Computed values

[r2SCAN meta-GGA] PtAg3 (Pm-3m): lattice parameter along the a axis = 4.051 angstrom, theoretical density = 12.96 g/cm3, average nearest-neighbor distance = 2.865 angstrom, mean nearest-neighbour (NN) distance of silver for a coordination number of 12 = 2.865 angstrom
[r2SCAN meta-GGA] Au4Hf (I4/m), +1% uniaxial strain along [001]: lattice parameter along the a axis = 6.623 angstrom, unit-cell edge length c = 4.064 angstrom, theoretical density = 18.00 g/cm3, average nearest-neighbor distance = 2.863 angstrom, shortest Hf–neighbor distance in the first coordination shell = 2.904 angstrom, longest Hf bond length in the first coordination shell = 2.944 angstrom
[r2SCAN meta-GGA] TiNbVW (F-43m), at 3 GPa: lattice parameter along the a axis = 6.303 angstrom, theoretical density = 9.963 g/cm3, average nearest-neighbor distance = 2.729 angstrom, shortest W–neighbor distance in the first coordination shell = 2.729 angstrom, longest W bond length in the first coordination shell = 2.729 angstrom, relative volume change = -1.519 %
[r2SCAN meta-GGA] Hf3TiCN3 (I4mm): lattice parameter along the a axis = 4.499 angstrom, unit-cell edge length c = 9.001 angstrom, theoretical density = 11.62 g/cm3, average nearest-neighbor distance = 2.212 angstrom
[r2SCAN meta-GGA] MgGaAlSeSTe2 (P1), +0.5% biaxial strain in the (010) plane: lattice parameter along the a axis = 5.950 angstrom, cell parameter along the b axis = 5.969 angstrom, unit-cell edge length c = 6.884 angstrom, theoretical density = 4.064 g/cm3, average nearest-neighbor distance = 2.429 angstrom, longest Ga bond length in the first coordination shell = 2.620 angstrom
[r2SCAN meta-GGA] Al4As3Sb (Pmm2), at 1.5 GPa: lattice parameter along the a axis = 4.074 angstrom, cell parameter along the b axis = 8.159 angstrom, unit-cell edge length c = 5.756 angstrom, theoretical density = 3.944 g/cm3, average nearest-neighbor distance = 2.470 angstrom, shortest Sb–neighbor distance in the first coordination shell = 2.601 angstrom
[r2SCAN meta-GGA] InZnIrZr (F-43m): lattice parameter along the a axis = 6.522 angstrom, theoretical density = 11.10 g/cm3, average nearest-neighbor distance = 2.824 angstrom, shortest In–neighbor distance in the first coordination shell = 2.824 angstrom, longest In bond length in the first coordination shell = 2.824 angstrom
[HSE06 hybrid DFT] AlNbO4 (aluminium niobate) (Cmmm): lattice parameter along the a axis = 6.358 angstrom, cell parameter along the b axis = 6.494 angstrom, unit-cell edge length c = 2.978 angstrom, theoretical density = 4.968 g/cm3, average nearest-neighbor distance = 1.939 angstrom
[r2SCAN meta-GGA] Al2GaN2P (Cm), -1.2% biaxial strain in the (100) plane: lattice parameter along the a axis = 11.16 angstrom, cell parameter along the b axis = 3.319 angstrom, unit-cell edge length c = 4.678 angstrom, theoretical density = 3.837 g/cm3, average nearest-neighbor distance = 1.974 angstrom, shortest Ga–neighbor distance in the first coordination shell = 1.980 angstrom
[r2SCAN meta-GGA] AlGa2P2As (Imm2), +1% biaxial strain in the (010) plane: lattice parameter along the a axis = 3.947 angstrom, cell parameter along the b axis = 11.66 angstrom, unit-cell edge length c = 5.581 angstrom, theoretical density = 3.920 g/cm3, average nearest-neighbor distance = 2.383 angstrom, shortest As–neighbor distance in the first coordination shell = 2.447 angstrom
[HSE06 hybrid DFT] Zn3HgSeTe3 (Amm2): lattice parameter along the a axis = 4.347 angstrom, cell parameter along the b axis = 8.699 angstrom, unit-cell edge length c = 12.29 angstrom, theoretical density = 6.134 g/cm3, average nearest-neighbor distance = 2.620 angstrom, mean nearest-neighbour (NN) distance of zinc for a coordination number of 4 = 2.635 angstrom
[HSE06 hybrid DFT] CdZn2HgSSe3 (Cm): lattice parameter along the a axis = 13.76 angstrom, cell parameter along the b axis = 4.116 angstrom, unit-cell edge length c = 7.204 angstrom, theoretical density = 5.888 g/cm3, average nearest-neighbor distance = 2.472 angstrom, angle β between the conventional lattice vectors a and c = 99.83 deg
[r2SCAN meta-GGA] AgLaOSe (P4/nmm): lattice parameter along the a axis = 4.129 angstrom, unit-cell edge length c = 9.420 angstrom, theoretical density = 7.068 g/cm3, average nearest-neighbor distance = 2.582 angstrom; vs experiment: a = 4.125, c = 9.3 Å
[r2SCAN+D3(BJ)] Sb4S3SeTe2 (R3m): lattice parameter along the a axis = 4.041 angstrom, unit-cell edge length c = 57.80 angstrom, theoretical density = 5.590 g/cm3, average nearest-neighbor distance = 2.823 angstrom, shortest Sb–neighbor distance in the first coordination shell = 2.680 angstrom, longest Sb bond length in the first coordination shell = 3.136 angstrom
[HSE06 hybrid DFT] In2Ag2SeS3 (C2), +1% biaxial strain in the (001) plane: lattice parameter along the a axis = 13.05 angstrom, cell parameter along the b axis = 6.005 angstrom, unit-cell edge length c = 5.937 angstrom, theoretical density = 4.987 g/cm3, average nearest-neighbor distance = 2.522 angstrom, shortest S–neighbor distance in the first coordination shell = 2.487 angstrom
[r2SCAN meta-GGA] Al2Zn2MgBa (P-3m1): lattice parameter along the a axis = 4.464 angstrom, unit-cell edge length c = 7.950 angstrom, theoretical density = 4.192 g/cm3, average nearest-neighbor distance = 2.807 angstrom